PET-OMAD-S+D3(BJ) (machine-learned potential) predicts that HfZrCl8 [P2] has a shear modulus (Hill average) of 8.13 GPa and a Young's modulus (Hill average) of 20.37 GPa.
DFT-LDA predicts that the tin silicide SnSi5 [P3m1, no. 156] has a shear modulus (Hill average) of 54.06 GPa, a Young's modulus (Hill average) of 133.4 GPa, an elastic constant C11 of 160.0 GPa, an elastic constant C12 of 49.05 GPa, an elastic constant C13 of 38.83 GPa and an elastic constant C33 of 178.5 GPa.
PET-OMAD-S (machine-learned potential) predicts that Hg6S3Se2Te [Cm, no. 8] has a shear modulus (Hill average) of 12.80 GPa and a Young's modulus (Hill average) of 35.41 GPa.
PET-OMAD-S+D3(BJ) (machine-learned potential) gives the gallium aluminum phosphide Ga2AlP3 [I-4m2, no. 119] (cell parameters taken from Ga2AlAs3) a shear modulus (Hill average) of 42.12 GPa, a Young's modulus (Hill average) of 98.84 GPa, an elastic constant C11 of 113.1 GPa, an elastic constant C12 of 8.00 GPa, an elastic constant C13 of 30.09 GPa and an elastic constant C33 of 91.44 GPa.
DFT (PBEsol) gives YPtBi intermetallic [F-43m, no. 216] a shear modulus (Hill average) of 45.73 GPa, a Young's modulus (Hill average) of 118.8 GPa, an elastic constant C11 of 159.6 GPa, an elastic constant C12 of 68.42 GPa, an elastic constant C44 of 45.83 GPa and a Poisson's ratio (Hill average) of 0.299.
rigid-ion Morse (force field) gives the barium strontium titanium oxide BaSr2Ti3O9 [P-3m1, no. 164] a shear modulus (Hill average) of 92.46 GPa, a Young's modulus (Hill average) of 234.1 GPa, an elastic constant C11 of 313.5 GPa, an elastic constant C12 of 104.8 GPa, an elastic constant C13 of 81.66 GPa and an elastic constant C33 of 334.9 GPa.
SevenNet-l3i5 (machine-learned potential) gives LaTaO2Se2 [R-3m, no. 166] a shear modulus (Hill average) of 33.42 GPa, a Young's modulus (Hill average) of 91.31 GPa, an elastic constant C11 of 139.4 GPa, an elastic constant C12 of 94.46 GPa, an elastic constant C13 of 89.69 GPa and an elastic constant C33 of 212.1 GPa.
DFT-LDA predicts that AlSb [F-43m] has a shear modulus (Hill average) of 29.66 GPa, a Young's modulus (Hill average) of 75.66 GPa, an elastic constant C11 of 83.50 GPa, an elastic constant C12 of 42.53 GPa and an elastic constant C44 of 38.00 GPa. In experiments on it, the shear modulus is 31.9 GPa, the Young's modulus is 79.4 GPa (zincblende, isotropic polycrystal average), the C11 is 89.4 GPa (ZnS type, single crystal, adiabatic), the C12 is 43.4 GPa (cubic) and the C44 is 40.7 GPa (cubic).
DFT-LDA predicts that wurtzite InAs (remark: doubtful) has a shear modulus (Hill average) of 25.48 GPa, a Young's modulus (Hill average) of 66.99 GPa, an elastic constant C11 of 96.01 GPa, an elastic constant C12 of 49.22 GPa, an elastic constant C13 of 33.45 GPa and an elastic constant C33 of 117.4 GPa. Experimentally, InAs (F-43m) has a shear modulus of 28 GPa and a Young's modulus of 74 GPa.
DFT (PBE) gives cubic GeTe [Fm-3m, no. 225] a shear modulus (Hill average) of 41.88 GPa, a Young's modulus (Hill average) of 97.92 GPa, an elastic constant C11 of 149.9 GPa, an elastic constant C12 of -0.94 GPa and an elastic constant C44 of 27.63 GPa. Experiment gives GeTe (R3m) a shear modulus of 23.4 GPa (ultrasonic pulse-echo time of flight) and a Young's modulus of 50.9 GPa (resonant ultrasound spectroscopy at room temperature).
PET-MAD-S 1.6 (machine-learned potential) gives the tin arsenide SnAs [Fm-3m, no. 225] (cell parameters taken from SnP) a shear modulus (Hill average) of 38.20 GPa, a Young's modulus (Hill average) of 102.8 GPa, an elastic constant C11 of 225.2 GPa, an elastic constant C12 of 53.69 GPa, an elastic constant C44 of 20.67 GPa and a Poisson's ratio (Hill average) of 0.345.
DFT (PBE) predicts that GeO2 [C2/m, no. 12] has a shear modulus (Hill average) of 60.51 GPa and a Young's modulus (Hill average) of 161.9 GPa. When GeO2 (amorphous, glass) is measured, the Young's modulus is 43.3 GPa. When GeO2 (tetragonal, P42/mnm) is measured, the shear modulus is 150 GPa (isotropic average).
MACE-MPA-0 (machine-learned potential) gives the chromium manganese telluride CrMn2Te3 [C2/m, no. 12] a shear modulus (Hill average) of 21.29 GPa and a Young's modulus (Hill average) of 54.67 GPa.
SevenNet-0+D3(BJ) (machine-learned potential) predicts that In5AsSb4 [Imm2] has a shear modulus (Hill average) of 11.75 GPa, a Young's modulus (Hill average) of 32.30 GPa, a Poisson's ratio (Hill average) of 0.375, a Vickers hardness (empirical estimate) of 1.774 GPa, a longitudinal speed of sound in a polycrystal of 3.235 km/s and a transverse speed of sound in a polycrystal of 1.447 km/s.
PET-OMat-S (machine-learned potential) gives the chromium nitride Cr4N3 [I4/mmm, no. 139] a shear modulus (Hill average) of 113.6 GPa, a Young's modulus (Hill average) of 274.9 GPa, an elastic constant C11 of 423.8 GPa, an elastic constant C12 of 9.81 GPa, an elastic constant C13 of 33.14 GPa and an elastic constant C33 of 420.1 GPa.
GFN1-xTB (tight binding) predicts that Cu3IBr2 [P-3m1, no. 164] has a shear modulus (Hill average) of 22.42 GPa, a Young's modulus (Hill average) of 60.62 GPa, an elastic constant C11 of 98.51 GPa, an elastic constant C12 of 54.15 GPa and an elastic constant C13 of 53.44 GPa.
WC gives alpha-Sn [Fd-3m] a shear modulus (Hill average) of 21.90 GPa, a Young's modulus (Hill average) of 56.09 GPa, an elastic constant C11 of 63.15 GPa, an elastic constant C12 of 32.35 GPa, an elastic constant C44 of 27.73 GPa and a Poisson's ratio (Hill average) of 0.281. In the lab, Sn (Fd-3m) shows a C11 of 69 GPa (cubic, single crystal), a C12 of 29.3 GPa (inelastic neutron scattering) and a C44 of 36.2 GPa (gray tin). In the lab, Sn (I41/amd) shows a Poisson's ratio of 0.34 (polycrystal, rolled). In the lab, Sn (body-centred tetragonal, I41/amd) shows a shear modulus of 19 GPa. In the lab, Sn (β (tetragonal), I41/amd) shows a Young's modulus of 44 GPa.
PBE+D3(BJ) predicts that the bismuth iodide BiI3 [P-31m, no. 162] has a shear modulus (Hill average) of 6.08 GPa, a Young's modulus (Hill average) of 15.37 GPa, an elastic constant C11 of 24.59 GPa, an elastic constant C12 of 7.68 GPa and an elastic constant C13 of 4.81 GPa.
PET-OMat-S (machine-learned potential) predicts that ScMg3 intermetallic [Pm-3m, no. 221] has a shear modulus (Hill average) of 16.19 GPa, a Young's modulus (Hill average) of 42.91 GPa, an elastic constant C11 of 46.18 GPa, an elastic constant C12 of 38.32 GPa, an elastic constant C44 of 37.20 GPa and a Poisson's ratio (Hill average) of 0.325.
DFT (PBE) gives the indium aluminum phosphide InAlP2 [P-4m2, no. 115] a shear modulus (Hill average) of 38.32 GPa, a Young's modulus (Hill average) of 97.48 GPa, an elastic constant C11 of 131.1 GPa, an elastic constant C12 of 30.10 GPa and an elastic constant C13 of 53.82 GPa.
MACE-MPA-0 (machine-learned potential) predicts that chalcopyrite CdSnAs2 has a shear modulus (Hill average) of 14.35 GPa, a Young's modulus (Hill average) of 39.11 GPa, an elastic constant C11 of 61.61 GPa, an elastic constant C12 of 43.70 GPa, an elastic constant C13 of 40.72 GPa and an elastic constant C33 of 55.42 GPa. Measurements on CdSnAs2 (I-42d) find a Young's modulus of 75 GPa.
SevenNet-0 (machine-learned potential) predicts that fcc Co has a shear modulus (Hill average) of 56.43 GPa, a Young's modulus (Hill average) of 146.8 GPa, an elastic constant C11 of 168.5 GPa, an elastic constant C12 of 99.43 GPa, an elastic constant C44 of 78.41 GPa and a Poisson's ratio (Hill average) of 0.300. In experiments on Co (Fm-3m), the Young's modulus is 199.7 GPa (β (fcc), 298 K), the C11 is 225 GPa (298 K), the C12 is 160 GPa (298 K), the C44 is 92 GPa (298 K) and the Poisson's ratio is 0.337 (β (fcc), 298 K). In experiments on Co (P63/mmc), the shear modulus is 77.47 GPa (polycrystal, averaged literature data, extrapolated to 0 K with empirical linear temperature law).
MACE-MPA-0 (machine-learned potential) predicts that half-Heusler ZrCoAs has a shear modulus (Hill average) of 86.37 GPa, a Young's modulus (Hill average) of 225.5 GPa, an elastic constant C11 of 309.0 GPa, an elastic constant C12 of 135.7 GPa, an elastic constant C44 of 86.19 GPa and a Poisson's ratio (Hill average) of 0.306.
DFT (PBE) predicts that hexagonal CdSe has a shear modulus (Hill average) of 14.62 GPa, a Young's modulus (Hill average) of 39.58 GPa, an elastic constant C11 of 65.86 GPa, an elastic constant C12 of 37.86 GPa and an elastic constant C13 of 31.25 GPa. As measured, it has a shear modulus of 15.3 GPa, a Young's modulus of 50 GPa, a C11 of 74.9 GPa (single crystal, 298 K), a C12 of 45.2 GPa (single crystal, 298 K) and a C13 of 39.3 GPa (at room temperature, on a single crystal).
r2SCAN meta-GGA gives the lithium manganese fluoride Li2MnF6 [P42/mnm, no. 136] a shear modulus (Hill average) of 33.04 GPa, a Young's modulus (Hill average) of 83.46 GPa, an elastic constant C11 of 91.86 GPa, an elastic constant C12 of 55.60 GPa, an elastic constant C13 of 28.99 GPa and an elastic constant C33 of 116.9 GPa.
PET-OMat-S (machine-learned potential) gives t-ZrO2 a shear modulus (Hill average) of 58.31 GPa, a Young's modulus (Hill average) of 156.9 GPa, an elastic constant C11 of 348.4 GPa, an elastic constant C12 of 207.1 GPa, an elastic constant C13 of 55.65 GPa and an elastic constant C33 of 256.1 GPa. Experiment gives it a Young's modulus of 205 GPa (298 K, partially stabilised with 3 mol% Y2O3). Experiment gives ZrO2 (monoclinic, P21/c) a shear modulus of 97 GPa (polycrystal, extrapolated to zero porosity).
PET-OMat-S (machine-learned potential) gives B2 RhAl a shear modulus (Hill average) of 92.50 GPa, a Young's modulus (Hill average) of 238.7 GPa, an energy relative to the P3m1 structure of -694.6 meV/atom, a Poisson's ratio (Hill average) of 0.290, a longitudinal speed of sound in a polycrystal of 6.260 km/s and a transverse speed of sound in a polycrystal of 3.404 km/s.
MACE-MPA-0 (machine-learned potential) predicts that SnCd2Se2Te [Immm, no. 71] has a shear modulus (Hill average) of 20.76 GPa, a Young's modulus (Hill average) of 54.14 GPa, a Poisson's ratio (Hill average) of 0.304, a longitudinal speed of sound in a polycrystal of 3.361 km/s, a transverse speed of sound in a polycrystal of 1.784 km/s and an elastic Debye temperature of 198.6 K.
DFT (PBEsol) predicts that cinnabar CdTe [P3121] (on the lattice of HgTe) has a shear modulus (Hill average) of 17.33 GPa, a Young's modulus (Hill average) of 44.21 GPa, an elastic constant C11 of 49.38 GPa, an elastic constant C12 of 14.72 GPa, an elastic constant C13 of 28.01 GPa and an elastic constant C33 of 65.86 GPa. Experimentally, unstrained CdTe (F-43m) has a shear modulus of 14 GPa (polycrystal, 298 K) and a Young's modulus of 38.4 GPa.
r2SCAN meta-GGA gives Cd3S2Se [P-3m1, no. 164] a shear modulus (Hill average) of 36.76 GPa, a Young's modulus (Hill average) of 95.31 GPa, an elastic constant C11 of 126.2 GPa, an elastic constant C12 of 53.50 GPa and an elastic constant C13 of 54.41 GPa.
MACE-MPA-0 (machine-learned potential) gives the lutetium tantalum oxide LuTaO4 [P21, no. 4] a shear modulus (Hill average) of 90.98 GPa, a Young's modulus (Hill average) of 235.5 GPa, a Poisson's ratio (Hill average) of 0.294, a longitudinal speed of sound in a polycrystal of 5.638 km/s, a transverse speed of sound in a polycrystal of 3.044 km/s and an elastic Debye temperature of 443.9 K.
PET-OMat-S (machine-learned potential) predicts that In4PAs2Sb [R3m, no. 160] has a shear modulus (Hill average) of 22.36 GPa, a Young's modulus (Hill average) of 57.60 GPa, an elastic constant C11 of 78.02 GPa, an elastic constant C12 of 29.34 GPa, an elastic constant C13 of 26.73 GPa and an elastic constant C33 of 86.39 GPa.